Calculated properties

r2SCAN predicts that TiS2 (Pa-3) has a volume per atom of 18.0 Å3/atom. As measured, TiS2 (C2/m) has a volume of 39.12 Å³/atom (diffraction).
PBEsol gives Ta2O5 (Cmmm, No. 65) (under biaxial strain of +2.4% in the (010) plane, other dimensions fixed) a strain-induced change in total energy of 27.80 meV per atom and a mean biaxial stress (tension positive) of 12.72 GPa.
r2SCAN gives ZrCs2Cl6 (P-3m1, No. 164) (uniaxially strained by +1.5% along [1-100], zero transverse strain) a strain-induced change in total energy of 0.629 meV per atom and a tension-positive uniaxial stress of 0.417 GPa.
HSE06 gives W2HfN (Cmmm, No. 65) a volume per atom of 14.6 Å3/atom.
HSE06 predicts that SiSn (P3m1, No. 156) has a volume per atom of 27.1 Å3/atom.
r2SCAN predicts that IrKRb2O6 (Fm-3m, No. 225) has a median energy of optical excitations of 2.002 eV.
MGGAC predicts that TiHf2S2Se4 (P3m1, No. 156) (biaxial ε∥ = -3%, (0001) plane) has a density of states within about 0.2 eV of the Fermi energy of 0.073 states/eV per atom.
r2SCAN predicts that Y3SnC (Pm-3m, No. 221) (remark: doubtful: two programs disagree under PBEsol) has an electron-phonon coupling constant λ of 0.268.
LDA predicts that In3RuIr2Mg3 (P-62m, No. 189) has a formation energy from the elements of -0.13 eV atom⁻¹.
MACE-MPA-0 (machine-learned potential) predicts that IrRu2W (Ama2, No. 40) has a Hill-averaged shear modulus GH of 204.7 GPa, a VRH Young's modulus of 522.1 GPa, a Poisson's ratio νH in the Hill approximation of 0.275, a speed of sound (longitudinal, polycrystalline) of 6.336 km s⁻¹, a transverse wave speed cT in a polycrystalline solid of 3.528 km s⁻¹ and an elastic Debye temperature θD of 478.6 K.
HSE06 predicts that Na3InI2Cl4 (P-1) (+3% biaxial strain in the (001) plane, other dimensions held) has a computed E_gap of 3.04 eV.
r2SCAN gives Pt5V (Cmmm, No. 65) a volume per atom of 14.9 Å3/atom.